Calculated properties

optB88-vdW predicts that ordered BaZr0.5Ti0.5N2 (space group No. 82) has a C33 of 85.05 GPa, a C44 of 31.81 GPa, an isotropic Poisson ratio (VRH) of 0.359, a longitudinal sound velocity vl (polycrystalline) of 4.933 km s⁻¹, a shear sound speed (polycrystalline) of 2.315 km s⁻¹ and a Debye temperature ΘD from the average sound velocity of 292.5 K. DFT-LDA predicts that SnSTe (space group No. 12) (under biaxial strain of -1.6% in the (100) plane) has a density of electronic states g(E) within roughly 0.2 eV on either side of the Fermi level of 0.226 states/eV per atom, an E_strained − E_unstrained of 4.121 meV atom⁻¹ and a mean in-plane stress (negative in compression) of -1.648 GPa. AM05 predicts that the Sc-Zr-Ru-Rh compound ScZrRuRh (space group No. 216) has a ΔHf of -0.8 eV per atom. GGA-PBEsol predicts that the hafnium zirconium germanide HfZrGe (space group No. 129) has a bulk modulus B of 129 GPa. DFT-LDA gives GaAl3PBi3 (space group No. 8) a ΔHf of 0.0 eV per atom. OFR2 gives Zr6NiGa2 (space group P-62m) (at 4 GPa) a density of electronic states g(E) within roughly 0.2 eV on either side of the Fermi level of 1.080 states/eV per atom. MS2 predicts that the Ta-Zn compound TaZn3 (space group No. 187) has a computed band gap Eg of 0.0 eV. AM05 gives the Co-Ir-Ni-Cu compound CoIrNi2Cu8 (space group No. 139) a density of electronic states g(E) within roughly 0.4 eV on either side of the Fermi level of 0.830 states/eV per atom and a maximum local spin moment of 1.640 Bohr magnetons. r²SCAN gives AlGeP (space group No. 8) a max. Γ phonon freq. (computed cell) of 437.6 cm-1. MACE-MPA-0 (machine-learned potential) gives the Ag-Ni compound Ag4Ni (space group No. 69) a max. Γ phonon freq. (computed cell) of 176.0 cm-1. HISS predicts that the Ni-Ag-Cu compound NiAg2Cu3 (space group No. 10) has a mean atomic volume of 14 Å³ per atom. GGA-PBEsol predicts that ordered AlP0.2Sb0.8 (space group No. 160) (under 4.5 GPa pressure) has a mean atomic volume of 26 Å³ per atom. BLYP predicts that Sc4S3O3 (space group No. 5) has a mh* (harmonic average over directions) of 0.698 m_e. Measurements on Mg (P63/mmc) find a band gap of 0 eV (a metal, no gap). GGA-PBEsol gives hcp Mg a computed band gap Eg of 0.0 eV. PET-MAD-S 1.6 (machine-learned potential) predicts that TiO2(B) (-0.5% uniaxial deformation along [010]) has an E_strained − E_unstrained of 0.208 meV atom⁻¹ and a stress along the uniaxial loading direction (positive for tension) of -1.138 GPa. DFT-LDA gives the tantalum gallium boride Ta2GaB (space group No. 194) a mean atomic volume of 14 Å³ per atom.